Calculated properties

| Crystal | Space group | expt. | Functional | Remark | Average volume per atom [Å3/atom] |
|---|---|---|---|---|---|
| Mn1 Ni6 Pt1 | P4/mmm | - | MACE-MPA-0 (machine-learned potential) | - | 11.8 |
| trigonal Te | P3121 | volume = 33.77 Å³/atom (diffraction) | PET-OMAD-S+D3(BJ) (machine-learned potential) | doubtful | 29.7 |
| Pt3 S1 Se5 | Cm | - | PBE+D3(BJ) | - | 19.4 |
| bcc vanadium | - | volume = 13.94 Å³/atom (diffraction) | vdW-DF-C09 | - | 13.1 |
| Pd1 S1 Se1 | P2_13 | - | r2SCAN | - | 18.8 |
| Al2 Bi1 La1 O6 | P4/mmm | - | r2SCAN | - | 10.7 |
| ordered GeS0.4Te0.6 | Cm | - | PET-OMAD-S (machine-learned potential) | - | 23.7 |
| ordered Ta0.5Nb0.5Te4 | P422 | - | PBE | - | 30.4 |